First-principles data

| compound | symmetry | system | method | remark | result | measured |
|---|---|---|---|---|---|---|
| MnCdBr2Cl2 | - | isolated sheet | PBE+U | doubtful | mean electron mass 0.52 electron masses | - |
| GaScO3 (11-20) surface | R3c | 7.8 Å film | PBE | - | electron affinity 4.08 eV | - |
| SnMoSi (0001) surface | P3212 | 7.0 Å film | r2SCAN | - | surface energy 1.35 J/m² | - |
| Mo2WNb2 | R-3m | - | PBEsol | - | volume 16.2 Å³ per atom | - |
| AlGaB2N4 | Cm | substitutional indium impurity at the gallium site (In_Ga), 1 in 4 | PBE0@PBE | - | theoretical widest gap near the Fermi level 5.367 eV; theoretical gap between filled and empty levels 5.367 eV | - |
| Si3C | R3m | - | PBE | - | density of states within about 0.2 eV of the Fermi level 0.187 states/eV per atom; mean Fermi velocity 6.434 10⁵ m/s | - |
| PbSnO2 | Imma | (110) surface, 3.9 Å film | PBE | - | surface energy 0.32 J/m² | - |
| InVC2 | R3m | - | rSCAN | - | mean electron mass 0.70 electron masses | - |
| LiBe2 | Fd-3m | neutral beryllium-site vacancy (V_Be), 48-atom cell | SCAN | - | density of states within about 0.4 eV of the Fermi level 0.253 states/eV per atom | - |
| Al2In3P3As2 | Cm | - | HSE06@PBE | - | theoretical smallest direct gap 1.682 eV | - |
| IrTiSi2 (100) surface | P21/m | 9.2 Å film | PBEsol | - | surface energy 1.23 J/m² | - |
| Ag3Cd | P63/mmc | (0001) surface, 4.7 Å film | PBE | doubtful: it includes the strain energy of another functional's geometry | surface energy 0.59 J/m² | - |
| In2Ga2AlP5 | Cm | - | PBEsol | - | mean distance from P to its 4 nearest neighbours 2.434 Å | - |
| Sn3ZnO4 | Pmm2 | sheet, 2 layers | PBE+D3(BJ) | - | cleavage energy 0.45 J/m² | - |
| AlInSb2 | R3m | - | HSE06@PBE | - | theoretical widest gap near the Fermi level 0.875 eV; theoretical gap between filled and empty levels 0.875 eV | - |
| AlGa2SbAs2 (100) surface | I-4m2 | 6.2 Å film | r2SCAN | - | surface energy 0.72 J/m² | - |
| CdBe3O4 | Pm | substitutional silver impurity at the cadmium site (Ag_Cd), 1 in 4 | PBEsol0 | - | theoretical gap between filled and empty levels 1.882 eV; net spin moment of the cell 1 μB; largest spin moment on one atom 0.373 μB | - |
| hcp Re | P63/mmc | (11-20) surface, 9.6 Å film | EAM (force field) | - | surface energy 2.94 J/m² | - |
| ScYN2 (110) surface | P4/mmm | 4.7 Å film | r²SCAN+rVV10 | doubtful: it includes the strain energy of another functional's geometry | surface energy 1.26 J/m² | - |
| GeSiCSn (11-20) surface | P3m1 | 3.7 Å film | r2SCAN | - | ionization potential 4.96 eV | - |
| β-Si3N4 (0001) surface | - | 7.3 Å film | HSE06 | - | ionization potential 6.61 eV | - |
| wurtzite MgTe | - | neutral magnesium-site vacancy (V_Mg), 36-atom cell, Te-rich | MACE-MPA-0 (machine-learned potential) | - | defect formation energy 0.30 eV | - |
| PbSnPCl | P2/m | - | PBEsol | - | mean distance from Cl to its 6 nearest neighbours 3.119 Å | - |
| In2AlP2As | Cm | (010) surface, 4.1 Å film | r2SCAN | - | electron affinity 3.52 eV | - |
| Ga4PAs2Sb | P3m1 | neutral gallium-site vacancy (V_Ga) (next to 1 As and 3 Sb), 32-atom cell, from the pure elements | PBE | - | defect formation energy 1.43 eV | - |
| ZnGeAs2 (11-20) surface | R3m | 4.0 Å film | r2SCAN | - | ionization potential 5.56 eV | - |
| Au7Cu | Fm-3m | - | PBE | - | lattice constant a 8.214 Å | - |
| AlIn2GaN4 | P-42m | - | r²SCAN+D3(BJ) | - | shear modulus (Hill average) 81.01 GPa; Young's modulus (Hill average) 210.1 GPa; energy of mixing from AlIn3N4 and AlGa3N4 in the P-43m structure 31.52 meV/atom; Poisson's ratio (Hill average) 0.297; Vickers hardness (empirical estimate) 12.23 GPa; longitudinal speed of sound in a polycrystal 6.772 km/s | - |
| CuBiSeO (100) surface | P4/nmm | 7.7 Å film | HSE06 | - | ionization potential 4.67 eV | - |
| GaAlN2 (100) surface | Pca21 | 8.2 Å film | PBE | - | electron affinity 3.62 eV | - |
| PbBr2 | P63mc | - | HSE06@PBE | - | theoretical smallest direct gap 3.307 eV | PbBr2 (Pnma): band gap = 4.1 eV (8 K, two-photon excitation spectroscopy) |
| MoWS3Te | - | isolated sheet | r2SCAN | doubtful | electron affinity 4.46 eV | - |